Calculated properties

Calculations on the (110) surface of Au4Si (C2221) (14.0 Å film) with MACE-MPA-0 (machine-learned potential) (remark: doubtful) yield a surface energy per unit area of 0.66 J m⁻². Calculations on the (100) surface of tetragonal SnCs2Br4I2 (I4/mmm, #139) (4.0 Å thick layer) with GAM yield a calculated band gap of 1.64 eV. Experiment gives SnCs2Br4I2 (alloy, Fm-3m) a band gap of 1.63 eV (film, from diffuse reflectance spectra). Calculations on a neutral N vacancy (site 4 of 4) in Al2B5N7 (Cm) (42-atom cell, from the pure elements) with rVV10 yield a defect formation enthalpy ΔHf of 7.12 eV. Calculations on monoclinic Ga2Te3Se2 (C2/m, #12) with PET-OMAD-S+D3(BJ) (machine-learned potential) yield a GH of 21.56 GPa, a Young's modulus (Voigt–Reuss–Hill average) of 52.82 GPa, a maximum zone-centre vibrational frequency of the computational cell of 275.6 cm⁻¹ and a Poisson's ratio (Voigt–Reuss–Hill average) of 0.225. With PBEsol, we obtain for a Hg-on-In substitution (Hg_In) in tetragonal AlGa3In4Se8 (P-42m, #111) (1/8 substitution) a density of states within about 0.4 eV of the Fermi energy of 0.198 states/eV per atom. Calculations on a neutral In vacancy (V_In) in rhombohedral In2Au2Pd3 (R-3m, #166) (supercell size: 28 atoms) with LDA yield a density of states within about 0.4 eV of the Fermi energy of 0.398 states/eV per atom. With r²SCAN+rVV10, we obtain for a neutral Ta vacancy in TaNbRu4Co2 (P4/mmm) (32-atom cell, from the pure elements) (remark: doubtful: it includes the strain energy of another functional's geometry) a defect formation enthalpy ΔHf of 4.99 eV. With TASK, we obtain for a sheet of Hf2TiS5Se a CBM depth below vacuum of 5.35 eV. Calculations on a neutral Rh-on-Ir antisite (site 1 of 2) in MoIr6Rh (P-6m2) (24-atom cell, from the pure elements) with PET-OMat-S (machine-learned potential) yield a defect formation enthalpy ΔHf of -0.03 eV. With PBEsol, we obtain for rhombohedral ReSrBa2O6 (R-3, #148) (remark: doubtful: the moment doesn't fit the electron count, so bands are partly filled on this k-mesh) a density of states within about 0.4 eV of the Fermi energy of 0.482 states/eV per atom, a DOS spin polarization near EF of 19.58 % and a largest local magnetic moment (spin contribution) of 0.224 Bohr magnetons. With HSE06, we obtain for monoclinic La4N2SSe2 (C2/m, #12) a calculated lowest direct band-gap energy E_dir of 1.651 eV. With r²SCAN-L, we obtain for a Nb-on-Mo substitution (Nb_Mo) (site 1 of 3) in trigonal MoHfN2 (P312, #149) (1/9 substitution) a density of states within about 0.4 eV of the Fermi energy of 0.324 states/eV per atom. With r²SCAN+rVV10, we obtain for cubic Mn4GeS8 (F-43m, #216) a net spin moment of 1.19 μB/atom. With HSE06, we obtain for Ti2MnSe3S3 (Cm) a calculated band gap of 0.00 eV. With r2SCAN, we obtain for neutral Zn on the Cd site (Zn_Cd) (site 2 of 4) in trigonal Zn3Cd4MgO8 (P3m1, #156) (supercell size: 48 atoms) an average outward displacement of the defect's nearest neighbors of -0.194 Å and a largest displacement magnitude among host-lattice atoms of 0.225 Å. With PET-MAD-S 1.6 (machine-learned potential), we obtain for orthorhombic Sc7ZrMg6 (Amm2, #38) a compression modulus of 47 GPa.